Cr2GeC MAX phase
functional: r2SCAN+D4
volume per atom: 12 Å3/atom

β-GaS, after r2SCAN+rVV10 structural relaxation
functional: QSGW
calculated minimum direct band gap: 3.61 eV
experiment: smallest direct gap 2.92 eV (modulated reflectance at room temperature)

alpha-BiB3O6
functional: DFT-r2SCAN
orientation-averaged shear modulus G: 31.7 GPa
E (polycrystalline average): 79.0 GPa
polycrystalline Poisson's ratio ν: 0.247
c11: 214 GPa
c12: 67.7 GPa
c13: 66.0 GPa

BeAl2O4 in Pnma
functional: SCAN
c33: 542 GPa
c44: 152 GPa
c66: 148 GPa